Computed values

crystal, symmetry, theory, remark, result, expt.
benitoite-type BaTiSi₃O₉, -, PBEsol, -, isotropic shear modulus 57.8 GPa; isotropic Young's modulus 149 GPa; isotropic Poisson's ratio 0.286; elastic constant C11 185 GPa; elastic constant C12 67.0 GPa; elastic constant C13 81.8 GPa, -
elemental barium (Ba), Im3̄m, RPBE, -, volume 68.4 Å³/atom, "volume 63.44 Å³/atom (300 K, diffraction)"
orthorhombic terbium manganite, -, MS2, -, lattice constant a 5.857 Å; lattice constant b 7.330 Å; lattice constant c 5.235 Å, "a = 5.302, b = 5.856, c = 7.4 Å (orthorhombic distorted perovskite, 300 K, Pbnm setting, powder neutron diffraction, on the paper's own axes)"
LuFe2O4, R-3m, revPBE+D3, D3 may have made this false, lattice constant a 3.419 Å; lattice constant c 25.197 Å, "a = 3.44, c = 25.3 Å (rhombohedral layered, 300 K, hexagonal setting, diffraction)"
B2 YMg, Pm-3m, SCAN, -, bulk modulus 45 GPa, bulk modulus 42 GPa (Voigt average from measured stiffnesses)
magnesium aluminium oxide spinel, Fd3̄m, RPBE, -, bulk modulus 172 GPa, "bulk modulus 199 GPa (single crystal, 295 K, Brillouin scattering)"
perovskite potassium trifluorocuprate(II), I4/mcm, AM05, in its own antiferromagnetic order, net magnetic moment 0.00 μB/atom, -
SmPd₂Al₃, P6/mmm, rVV10, -, volume 18.3 Å³/atom, volume 17.76 Å³/atom (diffraction)
lithium triniobate (LiNb₃O₈), P2₁/c, RPBE, -, static dielectric constant 39.6, static permittivity 34
rock-salt barium monosulfide, -, r²SCAN+D3, -, electronic permittivity 4.41, electronic permittivity 4.5 (rock-salt)
Hf₃Ge₂, P4/mbm, r²SCAN-L, -, formation energy -0.66 eV/atom, -
GaMo₄S₈, F4̄3m, vdW-DF3-opt2, -, formation energy -0.87 eV/atom, -
CaV2O6, C2/m, RPBE, it relaxed far from the starting structure, calculated band gap 2.72 eV, -
NaIn(TeO₃)₂, Pbca, vdW-DF-cx, -, calculated band gap 2.92 eV, -
xenotime erbium(III) phosphate, -, PBE, -, highest phonon at Γ with LO-TO splitting 1141 cm⁻¹, -
orthorhombic barium diiodide, Pnma, RPBE, it relaxed far from the starting structure, formation energy -1.79 eV/atom, formation enthalpy -602 kJ/mol (298 K)
NdGaO3, Pnma, revPBE+D3, -, lattice constant a 5.570 Å; lattice constant b 7.758 Å; lattice constant c 5.444 Å, "a = 5.498 Å (295 K, X-ray Bond method, on the paper's own axes)"
magnesium metasilicate ilmenite, -, r²SCAN+rVV10, -, volume 8.7 Å³/atom, volume 8.75 Å³/atom (diffraction)
burnt lime (CaO), -, PBE+D3, -, lattice constant a 4.783 Å, "a = 4.81 Å (cubic, powder, 298 K, X-ray diffraction)"
zinc-blende AlAs, F-43m, B3LYP, -, bulk modulus 69 GPa, bulk modulus 78 GPa (cubic)
Sc5Pb3, P63/mcm, HSE06, -, lattice constant a 8.495 Å; lattice constant c 6.182 Å, "a = 8.467, c = 6.158 Å (diffraction)"
Tl₄PbTe₃, I4/mcm, SCAN, -, formation energy -0.32 eV/atom, -
AlB2-type niobium diboride, -, PBE, -, volume 9.3 Å³/atom, -
tetradymite-type Sb₂Te₂Se, -, optB86b-vdW, -, longitudinal speed of sound 3.18 km/s; transverse speed of sound 1.87 km/s; Debye temperature 190 K, -